* ZrTe₄ [P2₁/m]: r²SCAN formation energy from the elements -0.7 eV/atom
* Sc5As2 [C2/c]: r²SCAN formation energy from the elements -0.9 eV/atom
* AcAgBi2 [P4/nmm]: r2SCAN+rVV10 formation energy from the elements -0.7 eV/atom
* MgZr₄N₅ [I4/m]: GGA-PBEsol formation energy from the elements -1.8 eV/atom
* Na₃TlFe₂O₆ [C2/m]: r2SCAN+U formation energy from the elements -1.6 eV/atom
* ordered Hg₀.₂Zn₀.₈Se [R3m]: r2SCAN+rVV10 formation energy from the elements -0.7 eV/atom
* BaLaCuO₂(BO₃) [P4bm]: r²SCAN formation energy from the elements -2.7 eV/atom
* Zn₁₂ZrSi₅O₂₄ [P1]: r2SCANh formation energy from the elements -2.3 eV/atom
* changchengite (BiIrS): r²SCAN formation energy from the elements -0.3 eV/atom
* CuMg2InS4 [I-42m]: r2SCAN+rVV10 formation energy from the elements -1.1 eV/atom
* zinc tin diarsenide (ZnSnAs₂) [R3m]: r2SCAN+rVV10 formation energy from the elements -0.2 eV/atom [experiment: ZnSnAs2 (I-42d): formation enthalpy = -58.6 kJ/mol]
* Nb₂SiC [P6₃/mmc]: r²SCAN formation energy from the elements -0.6 eV/atom
* Ge₂P₂S₆ [Pc]: r2SCAN+rVV10 formation energy from the elements -0.3 eV/atom
* SiAs₄Se₈ [C2]: HSE06+D3 formation energy from the elements -0.1 eV/atom
* Ca₃SnSe₄ [Pm3̄m]: r2SCAN+rVV10 formation energy from the elements -1.9 eV/atom
* YIrO₄ [P2/c]: r²SCAN formation energy from the elements -2.0 eV/atom
* YTa₃N₆ [Pnma]: LDA formation energy from the elements -1.5 eV/atom
* Cd₃₁CrO₁₆Te₁₆ [C2]: r²SCAN formation energy from the elements -0.8 eV/atom
* nickel trialuminide (NiAl₃) [Pnma]: r²SCAN formation energy from the elements -0.4 eV/atom [experiment: formation enthalpy = -150.6 kJ/mol]
* Cu₂GeTeS₂ [Cc]: HSE formation energy from the elements -0.3 eV/atom
* Ti₃GeO₈ [Cmmm]: HSE formation energy from the elements -2.8 eV/atom
* Ca3MgSi2O8 [P21/c]: r²SCAN formation energy from the elements -3.3 eV/atom [experiment: formation enthalpy = -1090.9 kcal/mol (merwinite, 298 K)]
* BaCu2Se3 [P21/m]: r2SCAN+rVV10 formation energy from the elements -0.9 eV/atom
* BeSO4 [I-4]: r²SCAN formation energy from the elements -2.0 eV/atom [experiment: formation enthalpy = -288.05 kcal/mol (α, 298 K)]
* Ta₃Te₄Se₂ [C2/m]: r2SCAN+rVV10 formation energy from the elements -0.6 eV/atom
* TaSe2 [P-6m2]: r2SCAN+rVV10 formation energy from the elements -0.9 eV/atom
* ZrTiAg [I4mm]: r²SCAN formation energy from the elements -0.1 eV/atom
* Y₃CuO₆ [Ia3̄]: r²SCAN formation energy from the elements -2.9 eV/atom
* hexagonal La2O2S [P-3m1]: HSE formation energy from the elements -3.3 eV/atom [experiment: formation enthalpy = -1724 kJ/mol, or -3.573 eV/atom (powder, average of compiled experimental values)]
* In₅Ge [Cmmm]: r²SCAN formation energy from the elements 0.1 eV/atom
* Y4NiMn3O12 [P-1]: r2SCAN+U formation energy from the elements -2.9 eV/atom
* Au₂TiAl [Fm3̄m]: r²SCAN formation energy from the elements -0.5 eV/atom